{"compound": "ordered Ta0.5Nb0.5Mo", "space_group": "No. 10", "method": "GGA-PBEsol", "density of electronic states g(E) within roughly 0.2 eV on either side of the Fermi level [states/eV per atom]": 0.641, "⟨v_F⟩ [10⁵ m/s]": 6.321, "Voigt–Reuss–Hill shear modulus [GPa]": 83.89, "isotropic Young's modulus in the Voigt–Reuss–Hill (VRH) scheme [GPa]": 225.2, "direction-averaged Drude plasma frequency [eV]": 7.813, "orientation-averaged ρλ product [10⁻¹⁶ Ω m²]": 6.869}
{"compound": "gamma-Cu3Sn", "method": "r2SCAN meta-GGA", "density of electronic states g(E) within roughly 0.2 eV on either side of the Fermi level [states/eV per atom]": 0.203, "⟨v_F⟩ [10⁵ m/s]": 12.91, "direction-averaged Drude plasma frequency [eV]": 7.869, "orientation-averaged ρλ product [10⁻¹⁶ Ω m²]": 10.10}
{"compound": "AuAg2Cd", "space_group": "No. 164", "system": "at the lattice parameters of AuAg2In", "method": "PBEsol+D3(BJ)", "density of electronic states g(E) within roughly 0.2 eV on either side of the Fermi level [states/eV per atom]": 0.290, "⟨v_F⟩ [10⁵ m/s]": 10.62}
{"compound": "B2 YZn", "space_group": "No. 221", "system": "(001)-plane biaxial strain: +2%", "method": "GGA-PBEsol", "density of electronic states g(E) within roughly 0.2 eV on either side of the Fermi level [states/eV per atom]": 1.122, "⟨v_F⟩ [10⁵ m/s]": 2.920, "direction-averaged Drude plasma frequency [eV]": 3.975, "ħω_p,ab [eV]": 4.138, "ω_p ∥ c [eV]": 3.627, "orientation-averaged ρλ product [10⁻¹⁶ Ω m²]": 11.46}
{"compound": "AlB2-type tantalum diboride", "system": "6 GPa", "method": "GGA-PBE", "density of electronic states g(E) within roughly 0.2 eV on either side of the Fermi level [states/eV per atom]": 0.344, "⟨v_F⟩ [10⁵ m/s]": 8.666}
{"compound": "AlB2-type zirconium diboride", "system": "uniaxial strain ε = +1.6% along [11-20]", "method": "GGA-PBEsol", "density of electronic states g(E) within roughly 0.2 eV on either side of the Fermi level [states/eV per atom]": 0.101, "direction-averaged Drude plasma frequency [eV]": 4.327, "orientation-averaged ρλ product [10⁻¹⁶ Ω m²]": 23.66, "ΔE vs. the undeformed cell [meV/atom]": 4.341, "stress along the uniaxial loading direction (positive for tension) [GPa]": 8.466}
{"compound": "B2 ZrRu", "method": "GGA-PBE", "density of electronic states g(E) within roughly 0.2 eV on either side of the Fermi level [states/eV per atom]": 0.310, "⟨v_F⟩ [10⁵ m/s]": 6.119, "Voigt–Reuss–Hill shear modulus [GPa]": 79.73, "isotropic Young's modulus in the Voigt–Reuss–Hill (VRH) scheme [GPa]": 208.8, "single-crystal elastic constant C11 [GPa]": 331.2, "single-crystal elastic constant C12 [GPa]": 108.4}
{"compound": "silver", "system": "9 GPa", "method": "DFT-LDA", "density of electronic states g(E) within roughly 0.2 eV on either side of the Fermi level [states/eV per atom]": 0.242, "⟨v_F⟩ [10⁵ m/s]": 14.92}
{"compound": "C15 HfZn2", "system": "(001)-plane biaxial strain: +1.6%", "method": "r2SCAN meta-GGA", "density of electronic states g(E) within roughly 0.2 eV on either side of the Fermi level [states/eV per atom]": 1.050, "ΔE vs. the undeformed cell [meV/atom]": 5.652, "average of the two in-plane principal stresses (tension taken as positive) [GPa]": 3.378}
{"compound": "barium", "space_group": "No. 229", "system": "uniaxial strain ε = +1.2% along [111]", "method": "GGA-PBEsol", "density of electronic states g(E) within roughly 0.2 eV on either side of the Fermi level [states/eV per atom]": 1.233, "⟨v_F⟩ [10⁵ m/s]": 3.922, "direction-averaged Drude plasma frequency [eV]": 2.980, "ħω_p,ab [eV]": 2.960, "ω_p ∥ c [eV]": 3.020, "orientation-averaged ρλ product [10⁻¹⁶ Ω m²]": 23.35}
{"compound": "L11 PtCu", "space_group": "R-3m", "method": "GGA-PBE", "remark": "doubtful", "density of electronic states g(E) within roughly 0.2 eV on either side of the Fermi level [states/eV per atom]": 0.442}
{"compound": "Laves phase RbBi2", "method": "GGA-PBEsol", "remark": "doubtful", "density of electronic states g(E) within roughly 0.2 eV on either side of the Fermi level [states/eV per atom]": 0.308}
{"compound": "L12 scandium trialuminide", "space_group": "No. 221", "method": "GGA-PBEsol", "density of electronic states g(E) within roughly 0.2 eV on either side of the Fermi level [states/eV per atom]": 0.316, "⟨v_F⟩ [10⁵ m/s]": 7.531, "Voigt–Reuss–Hill shear modulus [GPa]": 73.43, "isotropic Young's modulus in the Voigt–Reuss–Hill (VRH) scheme [GPa]": 173.9, "single-crystal elastic constant C11 [GPa]": 185.3, "single-crystal elastic constant C12 [GPa]": 45.15, "measured": "shear modulus 68 GPa, Young's modulus 164.2 GPa (polycrystal, ultrasonic pulse echo)"}
{"compound": "ordered Hf0.5Zr0.5N", "space_group": "No. 123", "system": "at the lattice parameters of HfZrC2", "method": "GGA-PBE", "density of electronic states g(E) within roughly 0.2 eV on either side of the Fermi level [states/eV per atom]": 0.351, "⟨v_F⟩ [10⁵ m/s]": 9.143}
{"compound": "B2 ruthenium aluminide", "method": "GGA-PBEsol", "density of electronic states g(E) within roughly 0.2 eV on either side of the Fermi level [states/eV per atom]": 0.772, "⟨v_F⟩ [10⁵ m/s]": 5.696, "direction-averaged Drude plasma frequency [eV]": 7.838, "orientation-averaged ρλ product [10⁻¹⁶ Ω m²]": 5.577}
{"compound": "zinc selenide", "space_group": "No. 225", "method": "WC", "remark": "doubtful", "density of electronic states g(E) within roughly 0.2 eV on either side of the Fermi level [states/eV per atom]": 0.292}